First-principles data

monoclinic ordered Ge0.75Si0.25 (C2/m), -1% biaxial strain in the (001) plane by PBEsol → maximum first-shell bond length around silicon 2.417 Å, out-of-plane strain ε⊥ for the (001) orientation 0.651 %
niobium ditelluride, 2D form by PW91 → DOS near EF (about ±0.2 eV) 1.119 states/eV per atom
Si3Ge5 (P-43m) by LDA → Poisson's ratio νH in the Hill approximation 0.206, Vickers hardness HV from an empirical formula 9.167 GPa, longitudinal acoustic velocity (polycrystalline average) 6.072 km s⁻¹, polycrystalline shear wave velocity 3.694 km s⁻¹, Debye temperature from elastic constants 441.3 K
cubic diamond (carbon) by PBE → K0 435 GPa [measured: bulk modulus 442 GPa (cubic, 298 K)]
monoclinic YScSi2O7 (C2/m), C2 order with 67% unlike pairs by SevenNet-0 (machine-learned potential) → Hill-averaged shear modulus GH 57.15 GPa, Young's modulus E in the Hill approximation 150.8 GPa, ω_max(Γ) of the simulation cell 1055 cm-1, energy per atom referenced to the C2-ordered phase with 100% unlike pairs 2.364 meV atom⁻¹, Poisson's ratio νH in the Hill approximation 0.319, longitudinal acoustic velocity (polycrystalline average) 7.698 km s⁻¹
ilmenite-type magnesium metastannate by rigid-ion Morse (force field) → average volume per atom 11 Å³/atom
Cu2GeSe3 (Cc) by SevenNet-l3i5 (machine-learned potential) → average volume per atom 22 Å³/atom [measured: volume 21.48 Å³/atom (293 K, diffraction)]
hexagonal NaAuSe (P63/mmc) by PBEsol (remark: doubtful: the cell is unstable against strain in DFT) → C11 67.99 GPa, C12 134.1 GPa, C13 14.76 GPa, C33 30.68 GPa, C44 8.06 GPa
rhombohedral ordered InTe0.5Se0.5 (R3m) by PBE+D3(BJ) (remark: without LO-TO splitting) → highest optical phonon frequency at Γ 208 cm-1
trigonal Te (P3121), +1% biaxial strain in the (0001) plane by PBE+D3(BJ) (remark: doubtful) → mean distance to the closest neighbouring atom 2.930 Å, shortest Te–neighbor distance in the first coordination shell 2.930 Å, maximum first-shell bond length around tellurium 2.930 Å
monoclinic PtNi3GeSi3 (Pm) by WC → DOS near EF (about ±0.2 eV) 0.286 states/eV per atom
tetragonal niobium tetratelluride (P4/mcc) by r2SCAN → Hill-averaged shear modulus GH 24.04 GPa, Young's modulus E in the Hill approximation 59.61 GPa, C11 85.29 GPa, C12 17.27 GPa, C13 11.35 GPa, C33 93.25 GPa
tetragonal protactinium tetrachloride (I41/amd) by r2SCAN → magnetic moment per atom 0.2 μB/atom
wurtzite gallium phosphide by PBE → computed electronic band gap 1.5 eV [measured: GaP (P63mc): band gap 2.19 eV (nanostructure, film, 10 K, photoluminescence excitation)]
trigonal Al3P2As (P3m1), on the lattice of Ga3P2As by PET-OMat-S (machine-learned potential) (remark: without LO-TO splitting) → highest optical phonon frequency at Γ 425 cm-1
tetragonal Fe4Ni (I4/mmm) by MEAM (force field) → average volume per atom 12 Å³/atom
ZrTiSi4 (F222), -0.8% biaxial strain in the (010) plane by optB86b-vdW → average volume per atom 15 Å³/atom
hexagonal WMo2VSe8 (P-6m2), +0.5% biaxial strain in the (0001) plane by r2SCAN+rVV10 → magnetic moment per atom 0.1 μB/atom
tetragonal LaTaTe (P4/nmm), at 8 GPa by MACE-MPA-0 (machine-learned potential) → average volume per atom 27 Å³/atom
orthorhombic Cs2PtH3F3 (Fmm2) by r2SCAN+D3(BJ)+SOC → computed lowest direct bandgap 3.315 eV
PdCo5 (P-6m2) by PET-OMat-S (machine-learned potential) → formation energy from the elements 0.1 eV/atom
cubic ordered Hf0.75Ti0.25O2 (P-43m) by PBE → minimum optical phonon frequency ω_min at the Γ point (imaginary modes negative) 93.13 cm-1, average electronic part of the relative permittivity 5.460, n_avg (long-wavelength limit, mean over directions) 2.337, Δn (ne − no) 0.000
orthorhombic AgLiTa2S6 (Cmmm), at 1.5 GPa by revTPSS → DOS near EF (about ±0.2 eV) 0.202 states/eV per atom
tetragonal ThPt2Si2 (I4/mmm) by PBEsol → minimum optical phonon frequency ω_min at the Γ point (imaginary modes negative) 42.76 cm-1
tetragonal MnRuCo2Pt2Ni2 (P4/mmm) by r2SCAN → DOS near EF (about ±0.4 eV) 0.752 states/eV per atom, spin polarisation near the Fermi level -18.53 %, maximum atom-resolved spin moment 3.684 μB
rhombohedral Ti2Mo2C3 (R3m), +1% biaxial strain in the (0001) plane by PBEsol → cell parameter a 3.047 Å, unit-cell edge length c 29.51 Å, crystallographic density Dx 6.795 g/cm3, mean distance to the closest neighbouring atom 2.119 Å, shortest Mo–neighbor distance in the first coordination shell 2.143 Å, maximum first-shell bond length around molybdenum 2.216 Å
Al3PAsSb (P3m1), at 2 GPa by PBE+D2 → electron effective mass 0.34 m_e
orthorhombic PZT 50/50 (Pmm2) by PBEsol → maximum first-shell bond length around lead 2.903 Å
rhombohedral LuTaP2Cl2 (R-3m) by PET-OMat-S (machine-learned potential) → C44 24.83 GPa
orthorhombic CoAg3 (Cmmm) by EAM (force field) → average volume per atom 16 Å³/atom
orthorhombic Li2GaAlO4 (C2221) by SevenNet-0+D3(BJ) (machine-learned potential) → K0 92 GPa
CdI2-type rhodium ditelluride, +1.2% biaxial strain in the (0001) plane by PBEsol → minimum optical phonon frequency ω_min at the Γ point (imaginary modes negative) 114.0 cm-1